Computed values

Crystal	Space group	Case	experiment	Method	Result
GaBN2	R3m, No. 160	at a pressure of 5 GPa	-	r2SCAN	volume 8 Å³ per atom
hcp Cd	P63/mmc	+2% biaxial strain in the (0001) plane	-	r2SCAN	density of states within about 0.2 eV of the Fermi level 0.250 states/eV per atom; mean in-plane stress, positive in tension 2.321 GPa
Fe2Co3Ni3	P4mm, No. 99	-	-	PBEsol	density of states within about 0.2 eV of the Fermi level 0.794 states/eV per atom; spin polarisation near the Fermi level -56.19 %; largest spin moment on one atom 2.675 μB
monoclinic Li2TiO3	-	+2% isotropic strain within the (100) plane	unstrained Li2TiO3 (C2/c): volume = 8.86 Å³/atom (diffraction)	rigid-ion Morse (force field)	volume 9 Å³ per atom
CuAu-ordered Ga2AsSb	-	-1.2% isotropic strain within the (001) plane	-	PBEsol	energy relative to the unstrained cell 2.409 meV/atom; mean in-plane stress, positive in tension -1.211 GPa
CdSe5	Pmn21, No. 31	-	-	LDA	hole mass (harmonic mean over directions) 0.692 m_e
BaSrZr2O6	P4/mmm, No. 123	-	-	WC	volume 14 Å³ per atom
Au3In2Sn	C2/m, No. 12	-	-	revTPSS	density of states within about 0.2 eV of the Fermi level 0.293 states/eV per atom